Computed values

vdW-DF3-opt1 predicts that Cu₃Sn [Pm3̄m] has a volume of 14.0 Å³ per atom. In experiments on Cu3Sn (Cmcm), the volume is 14.29 Å³/atom (293 K, diffraction).
DFT-r2SCAN predicts that Cu₂S₄SiZn [Pc] (+1.5% biaxial strain in the (001) plane, other dimensions held) has a static dielectric constant of 9.0.
DFT (LDA) gives Co₄Cu₃Ge₂ [P3̄m1] (remark: doubtful: it includes the strain energy of another functional's geometry) a formation energy of -0.08 eV per atom.
r2SCAN+SOC predicts that AgAlSc₄Se₈ [P4̄2m] has a formation energy of -1.38 eV per atom.
rVV10 predicts that HfMoSe₂Te₂ [P3m1] has a volume of 26.0 Å³ per atom.
PET-MAD-S 1.6 (machine-learned potential) gives Cu₂Ga₃Y [P6/mmm] a formation energy of -0.43 eV per atom.
r2SCAN+D3(BJ) gives Hg₂SSe₃Te₂ [Cm] (+1.5% biaxial strain in the (001) plane, other dimensions held) an energy relative to the unstrained cell of 4.072 meV/atom and a mean in-plane stress, positive in tension of 1.550 GPa.
DFT-r2SCAN gives ordered Cd₀.₅Mg₀.₅S [P4/mmm] a formation energy of -1.19 eV per atom.